Crystal & Symmetry & Theory & Remark & Result & measured \\
\hline
tetragonal CaPtN & P4₂/mmc & HSE06 hybrid DFT & - & ΔEf -0.69 eV atom⁻¹ & - \\
NaTaN2 & R-3m & DFT (PBEsol) & - & second-order elastic constant C33 201.8 GPa; second-order elastic constant C44 54.25 GPa; Poisson's ratio (Voigt–Reuss–Hill average) 0.213; speed of sound (longitudinal, polycrystalline) 5.845 km s⁻¹; S-wave velocity of the polycrystalline material 3.529 km s⁻¹; Debye temperature ΘD from the average sound velocity 509.8 K & - \\
trigonal Ag₂AsGaO₄ & P3̄m1 & r2SCAN meta-GGA & - & average volume per atom 13.0 Å^3/atom & - \\
cubic NbTa₂ & Fd3̄m & r2SCAN meta-GGA & - & ρ 13.38 g/cc; mean nearest-neighbour (NN) spacing 2.868 Å; unit-cell edge length a 7.671 Å; mean separation ⟨d⟩ between tantalum and its 6 closest neighbors 2.712 Å & - \\
tetragonal Cu₂AlBSe₄ & I4̄ & DFT (PBEsol) & - & ΔEf -0.35 eV atom⁻¹ & - \\
Sn2PbSSeTe & I4mm & GAM & - & ΔEf -0.30 eV atom⁻¹ & - \\
trigonal ScHf₃N₂S₂ & P3m1 & DFT (PBEsol) & - & average volume per atom 14.0 Å^3/atom & - \\
rhombohedral Sr₂Zn₃Ge & R3̄m & SevenNet-l3i5 (machine-learned potential) & doubtful: it relaxed to a cell whose proportions differ from the given one's by over 8%; without LO-TO splitting & highest-frequency Γ mode without LO–TO splitting 143 cm^-1 & - \\
trigonal CuInS₂ & P3m1 & DFT (PBEsol) & doubtful & c-axis κ_lat at 300 K 4.211 W m⁻¹ K⁻¹ & CuInS2 (chalcopyrite, I-42d): thermal conductivity 0.037 W/(cm K) \\
hexagonal GaTe & P63/mmc & HSE06+D3 & - & calculated minimum direct band gap 1.495 eV & GaTe (P63/mmc): smallest direct gap 1.45 eV (film, optical transmission) \\
KRbLiVTe4 & I-4 & DFT (PBEsol) & - & directionally averaged hole effective mass (harmonic mean) 1.745 m_0 & - \\
orthorhombic Ti₂TaAl₅ & Pmmm & DFT (PBEsol) & - & average volume per atom 15.7 Å^3/atom & - \\